Calculated properties

HgZn4Se4Te [No. 44] (ε_biax = +2.4% in the (001) plane) was studied in PBEsol+D3, where its mean atomic volume equals 25 Å^3/atom.
Within r2SCAN+D3(BJ), VPF [No. 65] (remark: not the ground state) is found to have a density of electronic states g(E) within roughly 0.2 eV on either side of the Fermi level of 0.590 states/eV per atom, an electron spin polarization in an energy window around E_F of 38.69 % and a highest spin magnetic moment among all atomic sites of 1.741 μ_B.
Within PBE, a sheet of TaRe2S5Se (+2.4% uniaxial strain in its plane, at right angles to a shortest lattice vector, other dimensions held) (remark: doubtful: the average over energy may be far from the value at the Fermi level itself, and can even change the other way) is found to have a density of electronic states g(E) within roughly 0.2 eV on either side of the Fermi level of 0.367 states/eV per atom.
Within PBEsol, TaWCo6 [No. 187] (ε_biax = -2.4% in the (11-20) plane) is found to have a density of electronic states g(E) within roughly 0.2 eV on either side of the Fermi level of 0.899 states/eV per atom and an E_strain of 25.07 meV atom⁻¹.
BaMgC2O6 [No. 166] was studied in MACE-MPA-0 (machine-learned potential), where its second-order elastic constant C44 equals 18.34 GPa, its polycrystalline Poisson's ratio ν (Hill average) equals 0.295, its polycrystalline longitudinal elastic wave velocity v_l equals 5.512 km/s, its aggregate shear-wave velocity V_S equals 2.970 km/s and its Debye temperature from elastic constants equals 422.3 K.
CuPt-ordered InGaSb2 was studied in PBE, where its compression modulus equals 39 GPa.
Sc3InAl2N6 [Cm] (+1.5% biaxial strain in the (001) plane) was studied in SevenNet-l3i5 (machine-learned potential), where its mean atomic volume equals 11 Å^3/atom.
GeTiO4 [No. 164] (P-3m1 configuration, 62% heteroatomic pairs) was studied in HSE06, where its calculated bandgap equals 4.9 eV.
TiVN2 [No. 166] was studied in r2SCAN, where its density of electronic states g(E) within roughly 0.2 eV on either side of the Fermi level equals 0.537 states/eV per atom and its mean Fermi speed equals 4.697 10⁵ m/s.
YAlO3 [No. 8] was studied in SCAN (remark: doubtful: it includes the strain energy of another functional's geometry), where its enthalpy of formation equals -3.5 eV per atom. In the lab, YAlO3 (perovskite, Pnma) shows a formation enthalpy of -1813.4 kJ/mol (298 K).
In2GaAlSb4 [Cm] was studied in r2SCAN, where its conduction-band effective mass equals 0.03 m_e.
tetragonal Ruddlesden-Popper Sr3Hf2O7 [I4/mmm] (+1% uniaxial strain along [110]) was studied in SevenNet-l3i5 (machine-learned potential), where its mean atomic volume equals 15 Å^3/atom.
Within PET-OMat-S (machine-learned potential), chalcopyrite BeGeP2 (+1.5% [001] uniaxial strain) is found to have an E_strain of 1.554 meV atom⁻¹ and a σ_uniaxial (tensile > 0) of 1.855 GPa.
Within MACE-MPA-0 (machine-learned potential), In2Al2O3S3 [R3] (at 15 GPa) is found to have a mean atomic volume of 13 Å^3/atom.
Within MACE-MPA-0 (machine-learned potential), SnWO5 [No. 107] is found to have a lowest zone-center optical phonon frequency (negative if imaginary) of -154.2 cm-1.
ScP [Fm-3m] (on the lattice of ScAs) was studied in PBE, where its density of electronic states g(E) within roughly 0.2 eV on either side of the Fermi level equals 0.124 states/eV per atom.
SnGe2SiO8 [No. 44] (at a pressure of 8 GPa) was studied in r2SCAN, where its mean atomic volume equals 9 Å^3/atom.
Mg2HfZrO6 [No. 225] was studied in MACE-MPA-0 (machine-learned potential) (remark: without LO-TO splitting), where its highest phonon wavenumber at q = 0 (without LO–TO splitting) equals 896 cm-1.
MgCdSn2O6 [No. 146] (at a pressure of 5 GPa) was studied in PBEsol, where its conduction-band effective mass equals 0.23 m_e.
ZnSiO3 [No. 155] (ε_biax = +1% in the (0001) plane) was studied in PBE, where its mean atomic volume equals 9 Å^3/atom. Measurements on unstrained ZnSiO3 (C2/c) find a volume of 11.05 Å³/atom (diffraction).
NiO8ICl [No. 146] was studied in r2SCAN+rVV10, where its highest spin magnetic moment among all atomic sites equals 1.658 μ_B.
TiNbAlC [No. 164] (+2.4% [1-100] uniaxial strain) was studied in PBE, where its mean atomic volume equals 15 Å^3/atom.
Within r2SCAN, orthorhombic BaTiO3 (+0.75% [001] uniaxial strain) is found to have a calculated direct gap E_g,dir of 3.123 eV. When unstrained BaTiO3 (tetragonal, P4mm) is measured, the smallest direct gap is 3.05 eV (single crystal, 298 K, from k^2 extrapolation, optical absorption edge).
Within r2SCAN, NaZn2Ge2 [No. 139] (+2% [001] uniaxial strain) is found to have a calculated bandgap of 0.0 eV.